{"compound": "magnesium oxide (MgO)", "system": "fluorine on the oxygen site, 6.25% F", "method": "DFT (r2SCAN)", "remark": "doubtful", "total spin moment per cell [μB]": 0.343, "max. atomic spin moment m_s [μB]": 0.007}
{"compound": "β1-NiZn", "system": "(110) face, 3.8 Å film", "method": "DFT-PBEsol", "remark": "doubtful", "mean density of states in a window of roughly ±0.2 eV centred on E_F [states/eV per atom]": 0.519}
{"compound": "ordered Sn1.5Ge0.5C", "space_group": "P3m1", "system": "(11-20) face, 3.8 Å film", "method": "DFT (r2SCAN)", "E_vac − E_VBM [eV]": 4.92}
{"compound": "1T-hafnium diselenide", "system": "nanosheet, 4 layers", "method": "r2SCAN+rVV10", "E_vac − E_VBM [eV]": 5.88}
{"compound": "ordered Sn0.5Ge0.5O2", "space_group": "Cmmm", "system": "(100) face, 13.1 Å film", "method": "DFT-PBE", "calculated min. direct gap [eV]": 0.716}
{"compound": "In2AsBi", "system": "selenium on the arsenic site in a sheet, 25% Se", "method": "DFT (r2SCAN)", "mean density of states in a window of roughly ±0.4 eV centred on E_F [states/eV per atom]": 0.197}
{"compound": "NiAs-type iron telluride", "method": "DFT-PBE", "volume per atom [A^3/atom]": 18.6, "observed": "volume = 17.67 Å³/atom (diffraction)"}
{"compound": "ThCu2Si2", "space_group": "I4/mmm", "system": "(100) face, 4.1 Å film", "method": "DFT (r2SCAN)", "vacuum work function [eV]": 3.95}
{"compound": "LaAuAl3", "space_group": "I4mm", "method": "DFT-PBEsol", "mean density of states in a window of roughly ±0.4 eV centred on E_F [states/eV per atom]": 0.293}
{"compound": "Hf2Zr3NbN6", "space_group": "P2/m", "system": "oxygen on the nitrogen site (next to 1 Hf, 1 Nb and 4 Zr), 1 in 12", "method": "DFT-PBEsol", "substitutional energy [eV]": -1.31}
{"compound": "Na2TaNbO6", "space_group": "C2", "method": "DFT (r2SCAN)", "remark": "doubtful: it includes the strain energy of another functional's geometry", "ΔH_f [eV atom⁻¹]": -2.80}
{"compound": "cubic boron phosphide", "method": "DFT (LDA)", "refractive index difference n_e − n_o": 0.000}
{"compound": "thallium iodide (TlI)", "space_group": "Fm-3m", "system": "(001) face, 3.6 Å film", "method": "SCAN", "E_vac − E_VBM [eV]": 5.59, "observed": "TlI (Cmcm): ionisation energy = 5.6 eV (p-type)"}
{"compound": "Ti2Te2P", "system": "sheet", "method": "DFT (LDA)", "mean density of states in a window of roughly ±0.4 eV centred on E_F [states/eV per atom]": 0.462}
{"compound": "ordered In0.5Al0.5Sb", "space_group": "R3m", "system": "(11-20) face, 8.9 Å film", "method": "DFT (LDA)", "surface energy σ [J m-2]": 0.58}
{"compound": "heptascandium decachloride (Sc7Cl10)", "space_group": "C2/m", "system": "neutral interstitial hydrogen, 51-atom cell, Cl-rich", "method": "DFT (r2SCAN)", "ΔE_f [eV]": -1.22}